Simulation summary

Ag₂CuNTe₄ [P4̄2₁m] was studied in HSEsol, where its calculated band gap equals 0.00 eV.

calcium hydride [Fm3̄m] (starting from the Pa-3 structure) was studied in LDA, where its calculated band gap equals 0.00 eV.

Within WC, sodium niobium oxide [P4mm] is found to have a calculated band gap of 1.72 eV. When NaNbO3 (Pbcm) is measured, the band gap is 3.78 eV (295 K, spectroscopic ellipsometry).

Within r²SCANh, Br₆GeSr [R3̄m] is found to have a calculated band gap of 1.60 eV.

Within HSE06, IrLiSiZr [F4̄3m] is found to have a calculated band gap of 2.17 eV.

C18H16N2O4 [P-1] (at 4.5 GPa) was studied in HISS, where its calculated band gap equals 3.44 eV.

P4SeO7 [P-1] was studied in rev-vdW-DF2, where its calculated band gap equals 3.29 eV.

Nb₂PtS₁₀Sn₂ [P3̄m1] (at 2 gigapascals) was studied in HSE06+D3(BJ), where its calculated band gap equals 0.00 eV.

TiRhCoCd [F-43m] was studied in HSE06, where its calculated band gap equals 0.00 eV.

Within PBEsol+SOC, Cr₃Ti₂W [P4/mmm] is found to have a calculated band gap of 0.00 eV.

Within PBEsol, Hf₃O₈Si [I4̄2m] is found to have a calculated band gap of 4.54 eV.

FePTa₄ [P4/mcc] ((001)-plane biaxial strain: +2.4%, cell clamped out of plane) was studied in SOGGA, where its calculated band gap equals 0.00 eV.

Within PBEsol, ScSb [P63/mmc] (started as NiAs type) is found to have a calculated band gap of 0.00 eV.

Within BEEF-vdW, ordered Mg₀.₅Zn₀.₂₅Hg₀.₂₅Se [Cm] (+1% uniaxial deformation along [100]) is found to have a calculated band gap of 0.96 eV.

CuMgRuZn [Pmmm] (biaxially strained by +3.6% in the (001) plane) was studied in PBEsol, where its calculated band gap equals 0.00 eV.

AgMn₂S₄Sn [I4̄] was studied in v2-sregTM, where its calculated band gap equals 0.00 eV.

Within B3PW91, Sn3GeO8 [Immm] (-2.4% biaxial strain in the (001) plane) is found to have a calculated band gap of 3.72 eV.

ordered Mg₀.₅Zn₀.₅Se [R3m] (biaxially strained by +1.6% in the (101̄0) plane) was studied in GW (G0W0 from PBEsol), where its calculated band gap equals 2.52 eV.

Cr₂Rh₃ [I4/mmm] (applied [110]–[001] shear of +2.25%) was studied in r2SCAN, where its calculated band gap equals 0.00 eV.

NdGeSi [Cmcm] was studied in HISS, where its calculated band gap equals 0.00 eV.

Within HLE17, Sr2CoNbO6 [Fm-3m] is found to have a calculated band gap of 1.35 eV.

AlC₂RuTi₄ [P6̄m2] was studied in MS1, where its calculated band gap equals 0.00 eV.

ordered PbSn₃Se₃.₅S₀.₅ [Cm] (biaxially strained by +1% in the (010) plane) was studied in LDA, where its calculated band gap equals 0.42 eV.

Within r2SCAN, SrMgO4 [C2] (+1% biaxial strain in the (100) plane) is found to have a calculated band gap of 3.29 eV.

Within HSE06, Al₆Ge₂Mn [P6̄2m] is found to have a calculated band gap of 0.00 eV.

Within HSE06, Cs₂F₆Pd [Fm3̄m] is found to have a calculated band gap of 4.37 eV.

ordered HgSe₀.₈Te₀.₂ [P3m1] was studied in PBEsol, where its calculated band gap equals 0.00 eV.

Ag₃Au₄CdIn [P1̄] (P1̄ ordered phase, 100% dissimilar pairs) was studied in r2SCAN, where its calculated band gap equals 0.00 eV.

Within BEEF-vdW, Ru9Pt [P-6m2] is found to have a calculated band gap of 0.00 eV.

Al₂InMgZn [I4mm] was studied in r²SCAN+SOC, where its calculated band gap equals 0.00 eV.

H4SnNCl3 [R3] was studied in PBEsol, where its calculated band gap equals 1.54 eV.

CsO₃RbSn₂ [R3̄m] (applied [11̄00]–[0001] shear of +3.6%) was studied in r²SCAN-L, where its calculated band gap equals 1.29 eV.